Relaxed structures from a DFT study of O on Te's site in Bi2Te3 (R-3m)

They can include metastable forms and reference structures, such as a clean host or a free molecule. Learned potentials proposed many of the starting structures, and made any amorphous part.

A periodic cell (Bi20OTe29, charge -1, net moment 1 μB), relaxed in HSE06:
50
Lattice="-10.9873 3.8061 0 -2.1975 6.3435 -10.4599 -2.1975 -8.8809 -10.4599" pbc="T T T"
Bi -13.129 -0.004 -18.996
Bi -8.813 -0.042 -18.873
Te -13.199 2.5 -17.251
Te -11.022 -1.308 -17.175
Te -6.599 -1.347 -17.229
Te -8.716 -2.471 -14.266
Te -13.192 -2.429 -14.227
Te -6.55 1.238 -14.209
Te -11.058 1.314 -14.237
Te -13.212 5.035 -14.209
Te -8.772 5.093 -14.235
O -4.378 -2.494 -13.117
Bi -10.956 -3.745 -12.559
Bi -6.301 -3.612 -12.586
Bi -8.841 0.006 -12.561
Bi -4.405 -0.247 -12.471
Bi -13.461 0.182 -12.521
Bi -10.989 3.807 -12.54
Bi -6.584 3.773 -12.532
Bi -13.183 7.595 -12.547
Te -8.732 -5.066 -10.536
Te -4.421 -5.094 -10.454
Te -11.046 -1.238 -10.502
Te -8.786 2.527 -10.455
Te -4.377 2.456 -10.501
Te -10.972 6.339 -10.483
Te -6.588 6.329 -10.488
Te -2.191 -1.256 -10.409
Te -6.635 -1.237 -10.439
Bi -2.201 -6.375 -8.464
Bi -4.356 5.012 -8.492
Bi -4.423 -2.55 -8.371
Bi -8.828 -2.534 -8.427
Bi -10.994 1.233 -8.403
Bi -6.586 1.257 -8.407
Bi -2.184 1.281 -8.402
Bi -8.777 5.043 -8.434
Te -6.645 -3.861 -6.707
Te -2.229 -3.881 -6.695
Te -8.822 -0.052 -6.689
Te -4.409 -0.03 -6.669
Te -10.997 3.761 -6.693
Te -6.583 3.772 -6.712
Te -2.182 3.796 -6.731
Te -2.178 -1.246 -3.801
Te -8.761 2.588 -3.786
Te -4.331 2.66 -3.805
Bi -6.545 1.33 -2.079
Bi -2.194 1.302 -2.116
Te -10.973 3.799 -0.055

A periodic cell (Bi20OTe29, charge -2), relaxed in HSE06 with forces of up to 0.15 eV/Å left:
50
Lattice="-10.9873 3.8061 0 -2.1975 6.3435 -10.4599 -2.1975 -8.8809 -10.4599" pbc="T T T"
Bi -13.071 0.031 -19.049
Bi -8.789 -0.015 -18.864
Te -13.194 2.513 -17.286
Te -11.013 -1.296 -17.191
Te -6.589 -1.313 -17.233
Te -8.699 -2.462 -14.285
Te -13.162 -2.434 -14.222
Te -11.049 1.302 -14.218
Te -6.54 1.25 -14.201
Te -13.21 5.048 -14.188
Te -8.779 5.087 -14.222
O -4.342 -2.409 -13.162
Bi -6.257 -3.624 -12.708
Bi -10.926 -3.743 -12.566
Bi -13.467 0.181 -12.56
Bi -4.398 -0.228 -12.48
Bi -8.816 0 -12.546
Bi -11.001 3.79 -12.518
Bi -6.58 3.789 -12.526
Bi -13.177 7.609 -12.536
Te -8.685 -5.062 -10.56
Te -4.417 -5.07 -10.475
Te -11.021 -1.245 -10.498
Te -8.777 2.529 -10.454
Te -4.382 2.503 -10.453
Te -10.967 6.326 -10.478
Te -6.573 6.337 -10.485
Te -2.2 -1.259 -10.409
Te -6.618 -1.244 -10.44
Bi -2.215 -6.362 -8.472
Bi -8.839 -2.51 -8.462
Bi -4.322 5.004 -8.501
Bi -4.424 -2.529 -8.351
Bi -10.995 1.237 -8.409
Bi -6.568 1.236 -8.432
Bi -2.155 1.313 -8.419
Bi -8.752 5.045 -8.415
Te -2.22 -3.873 -6.694
Te -6.636 -3.846 -6.714
Te -8.829 -0.052 -6.702
Te -4.397 -0.012 -6.669
Te -10.987 3.761 -6.695
Te -6.561 3.767 -6.715
Te -2.142 3.809 -6.747
Te -2.169 -1.232 -3.788
Te -8.754 2.579 -3.779
Te -4.329 2.651 -3.818
Bi -6.536 1.315 -2.073
Bi -2.181 1.338 -2.1
Te -10.965 3.817 -0.054

A periodic cell (Bi20OTe29, charge +1, net moment 1 μB), relaxed in HSE06 with forces of up to 0.11 eV/Å left:
50
Lattice="-10.9873 3.8061 0 -2.1975 6.3435 -10.4599 -2.1975 -8.8809 -10.4599" pbc="T T T"
Bi -13.224 0.039 -18.859
Bi -8.757 -0.007 -18.88
Te -11.009 -1.225 -17.18
Te -6.586 -1.231 -17.192
Te -13.194 2.569 -17.201
Te -13.149 -2.428 -14.273
Te -8.77 5.075 -14.266
Te -8.744 -2.392 -14.223
Te -10.953 1.345 -14.221
Te -6.502 1.347 -14.197
Te -13.183 5.108 -14.189
O -5.992 -5.078 -13.555
Bi -10.979 -3.778 -12.6
Bi -4.362 0.035 -12.459
Bi -8.747 0.103 -12.523
Bi -10.972 3.845 -12.49
Bi -6.579 3.825 -12.477
Bi -13.112 7.645 -12.485
Bi -13.037 -0.024 -12.374
Bi -6.645 -3.543 -12.292
Te -8.674 -4.954 -10.655
Te -11.031 -1.175 -10.571
Te -13.199 -4.983 -10.542
Te -10.92 6.416 -10.5
Te -6.563 6.422 -10.491
Te -4.399 -4.939 -10.393
Te -13.165 2.607 -10.396
Te -8.753 2.604 -10.435
Te -4.362 2.569 -10.445
Te -6.569 -1.027 -10.288
Bi -4.39 5.087 -8.499
Bi -2.214 -6.281 -8.425
Bi -4.371 -2.577 -8.442
Bi -2.15 1.323 -8.39
Bi -10.969 1.357 -8.358
Bi -8.724 5.143 -8.43
Bi -8.676 -2.477 -8.258
Bi -6.549 1.364 -8.285
Te -2.192 -3.788 -6.67
Te -10.955 3.84 -6.669
Te -2.181 3.896 -6.701
Te -6.585 -3.813 -6.64
Te -8.793 0.022 -6.602
Te -4.363 0.069 -6.613
Te -6.57 3.952 -6.618
Te -4.324 2.296 -4.234
Te -2.114 -1.287 -3.819
Te -8.765 2.604 -3.843
Bi -2.211 1.204 -2.3
Bi -6.55 1.26 -2.214

A periodic cell (Bi20OTe29, charge +2), relaxed in DD-RSH-CAM with forces of up to 0.11 eV/Å left:
50
Lattice="-10.9873 3.8061 0 -2.1975 6.3435 -10.4599 -2.1975 -8.8809 -10.4599" pbc="T T T"
Bi -8.787 0.007 -18.877
Bi -13.243 0.004 -18.85
Te -11.014 -1.254 -17.162
Te -13.204 2.534 -17.174
Te -6.58 -1.222 -17.121
Te -8.779 2.503 -17.063
Te -13.134 -2.444 -14.317
Te -10.95 1.329 -14.258
Te -8.735 -2.421 -14.238
Te -6.494 1.379 -14.233
Te -13.157 5.146 -14.237
O -5.991 -5.083 -13.556
Bi -10.986 -3.777 -12.611
Bi -8.734 0.105 -12.544
Bi -10.963 3.84 -12.512
Bi -6.61 3.884 -12.539
Bi -13.075 7.704 -12.547
Bi -13.013 -0.068 -12.394
Bi -6.681 -3.61 -12.262
Bi -4.332 0.317 -12.302
Te -8.699 -4.996 -10.612
Te -11.013 -1.191 -10.569
Te -13.201 -5.01 -10.544
Te -8.752 2.588 -10.459
Te -4.358 2.6 -10.498
Te -10.929 6.406 -10.508
Te -6.559 6.414 -10.496
Te -4.395 -4.972 -10.393
Te -13.16 2.587 -10.411
Te -6.574 -1.054 -10.29
Bi -2.186 -6.278 -8.428
Bi -4.374 -2.583 -8.435
Bi -10.961 1.35 -8.368
Bi -2.138 1.29 -8.382
Bi -8.732 5.136 -8.446
Bi -4.404 5.218 -8.357
Bi -6.57 1.331 -8.276
Bi -8.68 -2.503 -8.221
Te -2.186 -3.814 -6.657
Te -10.958 3.827 -6.657
Te -2.208 3.849 -6.675
Te -8.8 0.002 -6.565
Te -4.371 0.046 -6.593
Te -6.582 3.926 -6.599
Te -4.326 2.316 -4.244
Te -2.112 -1.262 -3.872
Te -6.585 -1.248 -3.873
Te -8.737 2.628 -3.895
Bi -2.217 1.219 -2.31
Bi -6.551 1.264 -2.226

A periodic cell (Bi20OTe29), relaxed in DD-RSH-CAM with forces of up to 0.22 eV/Å left:
50
Lattice="-10.9873 3.8061 0 -2.1975 6.3435 -10.4599 -2.1975 -8.8809 -10.4599" pbc="T T T"
Bi -8.835 -0.059 -18.884
Bi -13.177 -0.033 -18.94
Te -6.602 -1.36 -17.199
Te -13.204 2.492 -17.206
Te -11.022 -1.321 -17.139
Te -8.857 2.475 -17.125
Te -8.701 -2.471 -14.289
Te -13.199 -2.413 -14.267
Te -6.55 1.235 -14.255
Te -11.073 1.33 -14.277
Te -13.201 5.03 -14.258
O -4.396 -2.513 -13.065
Bi -10.966 -3.741 -12.582
Bi -8.855 0.018 -12.594
Bi -10.966 3.827 -12.569
Bi -6.578 3.757 -12.561
Bi -13.17 7.589 -12.579
Bi -6.322 -3.612 -12.503
Bi -13.466 0.185 -12.488
Bi -4.4 -0.247 -12.448
Te -8.712 -5.029 -10.565
Te -4.354 2.398 -10.567
Te -11.1 -1.202 -10.543
Te -8.782 2.526 -10.462
Te -6.588 6.33 -10.492
Te -10.952 6.364 -10.501
Te -4.423 -5.11 -10.435
Te -6.654 -1.225 -10.43
Te -13.161 2.557 -10.398
Bi -2.184 -6.374 -8.466
Bi -4.384 5.051 -8.459
Bi -8.8 -2.557 -8.377
Bi -4.417 -2.558 -8.369
Bi -10.977 1.231 -8.386
Bi -6.591 1.27 -8.389
Bi -2.187 1.259 -8.381
Bi -8.789 5.042 -8.439
Te -2.229 -3.889 -6.671
Te -10.996 3.758 -6.662
Te -6.592 3.779 -6.682
Te -2.199 3.803 -6.695
Te -8.805 -0.059 -6.645
Te -4.404 -0.037 -6.643
Te -6.556 -1.237 -3.823
Te -2.172 -1.247 -3.847
Te -8.747 2.603 -3.834
Te -4.311 2.685 -3.833
Bi -6.539 1.342 -2.11
Bi -2.187 1.282 -2.145
Te -10.962 3.788 -0.069

A periodic cell (Bi20OTe29, charge -1, net moment 1 μB), relaxed in DD-RSH-CAM with forces of up to 0.18 eV/Å left:
50
Lattice="-10.9873 3.8061 0 -2.1975 6.3435 -10.4599 -2.1975 -8.8809 -10.4599" pbc="T T T"
Bi -13.13 -0.004 -18.985
Bi -8.812 -0.04 -18.862
Te -6.6 -1.352 -17.202
Te -13.202 2.496 -17.226
Te -11.024 -1.31 -17.146
Te -8.847 2.48 -17.135
Te -8.708 -2.469 -14.298
Te -13.189 -2.422 -14.256
Te -11.061 1.315 -14.266
Te -8.77 5.097 -14.266
Te -6.545 1.238 -14.239
Te -13.214 5.035 -14.238
O -4.376 -2.489 -13.124
Bi -10.953 -3.744 -12.571
Bi -6.297 -3.61 -12.598
Bi -8.84 0.006 -12.572
Bi -13.181 7.594 -12.558
Bi -4.403 -0.253 -12.484
Bi -13.465 0.184 -12.535
Bi -10.988 3.806 -12.549
Bi -6.582 3.771 -12.544
Te -8.727 -5.063 -10.54
Te -4.421 -5.093 -10.456
Te -11.052 -1.236 -10.504
Te -8.786 2.527 -10.455
Te -4.376 2.451 -10.505
Te -10.97 6.338 -10.484
Te -6.587 6.329 -10.488
Te -2.192 -1.258 -10.407
Te -6.636 -1.238 -10.439
Bi -2.204 -6.373 -8.454
Bi -4.359 5.01 -8.482
Bi -4.425 -2.551 -8.359
Bi -8.83 -2.533 -8.416
Bi -10.997 1.232 -8.392
Bi -6.587 1.255 -8.396
Bi -2.186 1.282 -8.391
Bi -8.779 5.044 -8.422
Te -2.233 -3.885 -6.663
Te -8.825 -0.055 -6.66
Te -11.001 3.756 -6.663
Te -6.587 3.766 -6.682
Te -2.184 3.797 -6.701
Te -4.41 -0.034 -6.639
Te -2.175 -1.242 -3.831
Te -8.757 2.593 -3.814
Te -4.327 2.671 -3.834
Bi -6.542 1.329 -2.091
Bi -2.193 1.302 -2.127
Te -10.973 3.8 -0.057

A periodic cell (Bi20OTe29, charge -2), relaxed in DD-RSH-CAM with forces of up to 0.25 eV/Å left:
50
Lattice="-10.9873 3.8061 0 -2.1975 6.3435 -10.4599 -2.1975 -8.8809 -10.4599" pbc="T T T"
Bi -13.072 0.031 -19.037
Bi -8.79 -0.014 -18.852
Te -13.196 2.51 -17.26
Te -11.015 -1.297 -17.16
Te -6.591 -1.32 -17.206
Te -8.691 -2.458 -14.319
Te -13.16 -2.429 -14.253
Te -8.777 5.091 -14.253
Te -11.052 1.304 -14.249
Te -6.534 1.25 -14.232
Te -13.212 5.048 -14.216
O -4.341 -2.405 -13.166
Bi -6.253 -3.622 -12.719
Bi -10.922 -3.741 -12.578
Bi -8.816 0.001 -12.558
Bi -13.47 0.183 -12.575
Bi -4.396 -0.234 -12.493
Bi -10.999 3.789 -12.528
Bi -6.577 3.787 -12.538
Bi -13.175 7.608 -12.547
Te -8.68 -5.058 -10.564
Te -4.418 -5.068 -10.477
Te -11.027 -1.242 -10.499
Te -8.777 2.529 -10.454
Te -4.382 2.499 -10.456
Te -10.963 6.326 -10.479
Te -6.572 6.336 -10.485
Te -2.201 -1.262 -10.409
Te -6.619 -1.245 -10.441
Bi -2.217 -6.36 -8.46
Bi -8.84 -2.51 -8.451
Bi -4.326 5.003 -8.49
Bi -10.998 1.236 -8.397
Bi -6.571 1.235 -8.421
Bi -2.158 1.314 -8.409
Bi -8.755 5.046 -8.402
Bi -4.424 -2.531 -8.338
Te -2.225 -3.879 -6.66
Te -6.639 -3.849 -6.681
Te -8.831 -0.055 -6.673
Te -10.993 3.756 -6.665
Te -6.565 3.76 -6.685
Te -2.143 3.812 -6.717
Te -4.398 -0.016 -6.638
Te -2.165 -1.228 -3.82
Te -8.749 2.584 -3.806
Te -4.324 2.661 -3.85
Bi -6.531 1.313 -2.085
Bi -2.18 1.337 -2.112
Te -10.965 3.819 -0.057

A periodic cell (Bi20OTe29, charge +1, net moment 1 μB), relaxed in DD-RSH-CAM with forces of up to 0.19 eV/Å left:
50
Lattice="-10.9873 3.8061 0 -2.1975 6.3435 -10.4599 -2.1975 -8.8809 -10.4599" pbc="T T T"
Bi -13.212 0.028 -18.87
Bi -8.775 -0.001 -18.867
Te -11.013 -1.243 -17.152
Te -6.59 -1.248 -17.17
Te -13.192 2.552 -17.183
Te -8.795 2.515 -17.084
Te -13.148 -2.408 -14.298
Te -10.963 1.345 -14.25
Te -8.723 -2.397 -14.241
Te -6.498 1.341 -14.224
Te -13.18 5.114 -14.214
O -5.97 -5.08 -13.56
Bi -10.973 -3.751 -12.602
Bi -8.753 0.103 -12.53
Bi -10.968 3.844 -12.507
Bi -6.578 3.837 -12.503
Bi -13.101 7.667 -12.511
Bi -13.099 0.02 -12.408
Bi -4.353 0.075 -12.41
Bi -6.596 -3.55 -12.302
Te -8.673 -4.964 -10.65
Te -11.043 -1.161 -10.561
Te -13.192 -4.991 -10.541
Te -4.359 2.544 -10.476
Te -10.923 6.408 -10.496
Te -6.558 6.412 -10.5
Te -4.398 -4.961 -10.392
Te -13.157 2.599 -10.392
Te -8.753 2.594 -10.438
Te -6.574 -1.038 -10.285
Bi -4.383 5.115 -8.458
Bi -2.199 -6.282 -8.419
Bi -4.385 -2.579 -8.422
Bi -10.967 1.344 -8.352
Bi -2.148 1.313 -8.379
Bi -8.728 5.134 -8.424
Bi -8.708 -2.478 -8.271
Bi -6.558 1.355 -8.275
Te -2.18 3.876 -6.68
Te -2.198 -3.805 -6.641
Te -8.799 0.01 -6.577
Te -4.37 0.054 -6.586
Te -10.957 3.836 -6.646
Te -6.57 3.936 -6.591
Te -4.322 2.327 -4.237
Te -2.11 -1.271 -3.851
Te -8.755 2.626 -3.868
Te -6.568 -1.256 -3.843
Bi -2.215 1.224 -2.307
Bi -6.547 1.275 -2.213
